With PBE+U, we obtain for Cs2V2Bi2O7 (Imm2) an a of 6.125 Å, a unit-cell parameter b of 10.03 Å and a c-axis length of 10.22 Å.
Calculations on corundum-type Cr2O3 with PBEsol yield an a of 4.848 Å, a c-axis length of 13.73 Å, a theoretical density of 5.418 g/cc, an average nearest-neighbor distance of 1.939 Å, a minimum first-shell distance around Cr of 1.939 Å and a longest Cr bond length in the first coordination shell of 1.999 Å. Experiment gives it a = 4.95, c = 13.61 Å (D5_1 type (corundum)) and a density of 5.21 g/cm³ (specific gravity).
Calculations on HfZrSn2S8 (C2/m) (uniaxial [010] strain of -0.5%) with r2SCAN yield an a of 12.82 Å, a unit-cell parameter b of 7.307 Å, a c-axis length of 7.339 Å, a theoretical density of 4.473 g/cc, an average nearest-neighbor distance of 2.549 Å and a minimum first-shell distance around Zr of 2.567 Å.
Calculations on Co2PCl (P3m1) with PBEsol yield an a of 3.006 Å, a c-axis length of 7.172 Å, a theoretical density of 5.453 g/cc and an average nearest-neighbor distance of 2.177 Å.
Calculations on YSc3InN5 (R3m) (+3.6% equibiaxial strain in (0001)) with PBEsol yield an a of 3.375 Å, a c-axis length of 38.67 Å, a theoretical density of 5.336 g/cc, an average nearest-neighbor distance of 2.316 Å, a minimum first-shell distance around N of 2.272 Å and a longest N bond length in the first coordination shell of 2.390 Å.
Calculations on Ge4SSe3 (Pm) (-1% equibiaxial strain in (001)) with rev-vdW-DF2 yield an a of 4.329 Å, a unit-cell parameter b of 3.803 Å, a c-axis length of 10.97 Å, a theoretical density of 5.144 g/cc, an average nearest-neighbor distance of 2.538 Å and a minimum first-shell distance around Ge of 2.436 Å.
With PBE, we obtain for Ca2CoSi3 (Pnnm) an a of 10.38 Å, a unit-cell parameter b of 11.15 Å and a c-axis length of 3.934 Å.
With r2SCAN, we obtain for Hf2SnGeO8 (Immm) an a of 6.251 Å, a unit-cell parameter b of 6.658 Å, a c-axis length of 6.710 Å, a theoretical density of 8.043 g/cc, an average nearest-neighbor distance of 1.969 Å and a minimum first-shell distance around Hf of 2.049 Å.
Calculations on α-BeCl2 (Ibam) (+2.4% equibiaxial strain in (001)) with r²SCAN+D3(BJ) yield an a of 5.303 Å, a unit-cell parameter b of 9.970 Å, a c-axis length of 5.191 Å, a theoretical density of 1.934 g/cc, an average nearest-neighbor distance of 2.026 Å and a minimum first-shell distance around Cl of 2.026 Å. In experiments on BeCl2 (Ibam), a = 5.285, b = 9.807, c = 5.227 Å (diffraction, on the paper's own axes). In experiments on unstrained BeCl2 (α' (metastable, orthorhombic body-centred, SiS2 type), Ibam), the density is 1.899 g/cm³.
Calculations on Pb2Sn2SeSTe2 (Pm) (-1% equibiaxial strain in (001)) with PBE yield an a of 7.593 Å, a unit-cell parameter b of 4.380 Å, a c-axis length of 7.808 Å, a theoretical density of 6.881 g/cc, an average nearest-neighbor distance of 3.011 Å and a minimum first-shell distance around Pb of 2.894 Å.
Calculations on ψ-Au3In2 (uniaxial [11-20] strain of +0.5%) with PBE yield an a of 4.684 Å, a c-axis length of 5.762 Å, a theoretical density of 12.38 g/cc, an average nearest-neighbor distance of 2.833 Å, a minimum first-shell distance around In of 2.811 Å and a longest In bond length in the first coordination shell of 3.432 Å. Experiment gives unstrained Au3In2 (P-3m1) a = 4.537, c = 5.659 Å (X-ray diffraction).
With PBE, we obtain for Sr7CaTi8O24 (Pm-3m) an a of 7.869 Å, a theoretical density of 4.841 g/cc and an average nearest-neighbor distance of 2.128 Å.
With PBE, we obtain for InScAl2O6 (P21/c) (-1% biaxial strain in the (001) plane) an a of 8.426 Å, a unit-cell parameter b of 5.085 Å, a c-axis length of 5.186 Å, a theoretical density of 4.636 g/cc, an average nearest-neighbor distance of 1.849 Å and a minimum first-shell distance around O of 1.772 Å.
Calculations on NaLiAs2Se4 (Cm) (uniaxial [010] strain of -1%) with PBEsol yield an a of 5.594 Å, a unit-cell parameter b of 5.427 Å, a c-axis length of 11.75 Å, a theoretical density of 4.624 g/cc, an average nearest-neighbor distance of 2.469 Å and a minimum first-shell distance around As of 2.332 Å.
Calculations on Ti3VSi8 (Amm2) (-2.4% equibiaxial strain in (001)) with r2SCAN yield an a of 6.942 Å, a unit-cell parameter b of 3.413 Å, a c-axis length of 13.58 Å, a theoretical density of 4.327 g/cc, an average nearest-neighbor distance of 2.431 Å and a minimum first-shell distance around Ti of 2.503 Å.
With PBE, we obtain for NaLiNb2O6 (R3) an a of 5.324 Å, a c-axis length of 15.11 Å, a theoretical density of 4.185 g/cc and an average nearest-neighbor distance of 1.972 Å.
Calculations on PtSb (P63/mmc) (pressure: 7.5 GPa) with LDA yield an a of 4.071 Å, a theoretical density of 13.64 g/cc, an average nearest-neighbor distance of 2.697 Å and a ⟨d⟩ from the Pt site to its 8 NNs of 2.702 Å. Experimentally, PtSb (NiAs type, P63/mmc) at ambient pressure has a = 4.13, c = 5.472 Å.
Calculations on Zn3InAlO6 (R3m) (pressure: 6 GPa) with PBEsol yield an a of 3.253 Å, a c-axis length of 41.25 Å, a theoretical density of 5.719 g/cc, an average nearest-neighbor distance of 1.951 Å, a minimum first-shell distance around In of 1.917 Å and a longest In bond length in the first coordination shell of 1.917 Å.
Calculations on tetragonal BaTiO3 with PBEsol yield an a of 3.963 Å, a c-axis length of 4.061 Å, a theoretical density of 6.072 g/cc, an average nearest-neighbor distance of 2.086 Å, a minimum first-shell distance around Ti of 1.838 Å and a longest Ti bond length in the first coordination shell of 2.223 Å. As measured, BaTiO3 (P4mm) has a = 3.994, c = 4.038 Å (tetragonal, phase stable 263-397 K) and a density of 6 g/cm³ (perovskite, approximate).
With PBEsol, we obtain for YAgTe2 (P-421m) (-1% uniaxial strain along [110]) an a of 6.881 Å, a c-axis length of 4.738 Å, a theoretical density of 6.691 g/cc, an average nearest-neighbor distance of 2.881 Å, a minimum first-shell distance around Y of 2.951 Å and a longest Y bond length in the first coordination shell of 3.159 Å. In the lab, unstrained YAgTe2 (tetragonal, AgGdTe2 type, P-421m) shows a density of 6.45 g/cm³ (X-ray). In the lab, unstrained YAgTe2 (P-421m) shows a = 7.14 Å.
Calculations on α-KHF2 (I4/mcm) with PBEsol yield an a of 5.622 Å, a c-axis length of 6.743 Å, a theoretical density of 2.434 g/cc, an average nearest-neighbor distance of 1.545 Å, a minimum first-shell distance around H of 1.148 Å and a longest H bond length in the first coordination shell of 1.148 Å. When it is measured, a = 5.67, c = 6.81 Å (tetragonal) and the density is 2.37 g/cm³ (tetragonal, 298 K).
Calculations on HfSiO4 (Imm2) (pressure: 7.5 GPa) with r2SCAN yield an a of 5.688 Å, a unit-cell parameter b of 7.894 Å, a c-axis length of 9.317 Å, a theoretical density of 4.296 g/cc, an average nearest-neighbor distance of 1.673 Å and a ⟨d⟩ from the Hf site to its 4 NNs of 1.917 Å. As measured, HfSiO4 (hafnon, zircon type, I41/amd) at ambient pressure has a density of 7 g/cm³.
With PBEsol, we obtain for IrCo3GeSi3 (R3) (pressure: 6 GPa) an a of 6.325 Å, a c-axis length of 7.859 Å, a theoretical density of 9.622 g/cc, an average nearest-neighbor distance of 2.333 Å, a minimum first-shell distance around Si of 2.322 Å and a longest Si bond length in the first coordination shell of 2.908 Å.
Calculations on HfZrO4 (Pc) with PBEsol yield an a of 5.027 Å, a unit-cell parameter b of 5.230 Å, a c-axis length of 5.047 Å, a theoretical density of 8.351 g/cc, an average nearest-neighbor distance of 2.060 Å and a lattice angle β of the conventional cell of 90.37 °.